| Compound | Symmetry | Case | experimental value | Functional | Remark | Result |
|---|---|---|---|---|---|---|
| Cs2TaOI4Br | I4mm | - | - | GGA-PBEsol | - | volume 39.0 Å³ per atom |
| VSeBr | P21/m | at 2 GPa | - | PBEsol+DMFT | - | largest lasting moment of a d shell in the paramagnet 1.897 μB; largest instantaneous moment of a d shell 2.404 μB |
| Sc₄GaB₃O₁₂ | P-1, #2 | - | - | MACE-MPA-0 (machine-learned potential) | - | lowest optical phonon at the zone centre (negative if imaginary) -70.18 cm⁻¹ |
| NiCuTe | P4/nmm, #129 | - | - | HISS | - | calculated band gap 0.00 eV |
| MgZnPbSnS₄ | P2/m, #10 | +2.4% uniaxial deformation along [010], cell otherwise fixed | - | GGA-PBEsol | without LO-TO splitting | top optical phonon 253 cm⁻¹ |
| Ta₂CSb | P6₃/mmc, #194 | - | - | optB88-vdW | - | density of states within about 0.2 eV of the Fermi level 0.496 states/eV per atom |
| CsKPbF₆ | P3m1, #156 | (0001) biaxial strain, ε∥ = -3%, ε⊥ = 0 | - | DD-RSH-CAM | - | calculated band gap 8.98 eV |
| Mo7Ge | Pm-3 | - | - | HSE | - | calculated band gap 0.00 eV |
| Ga4PAs2Sb | R3m | - | - | LDA | - | volume 22.9 Å³ per atom |
| rock-salt GaN | Fm-3m | - | GaN (F-43m): highest zone-centre phonon 552 cm⁻¹ | HSE | without LO-TO splitting | top optical phonon 257 cm⁻¹ |
| LuGa₂N₃ | Imm2, #44 | constrained to the LuAl₂N₃ lattice | - | HSE | - | calculated smallest direct gap 3.246 eV |
| MgBeSi2As4 | I-4 | - | - | B1WC | - | calculated band gap 1.87 eV |